{"formula": "BPS4", "sg": "P-43n", "xc": "r2SCANh", "volume [Å³/atom]": 23.3, "observed": "BPS4 (I222): volume 22.15 Å³/atom (diffraction)"}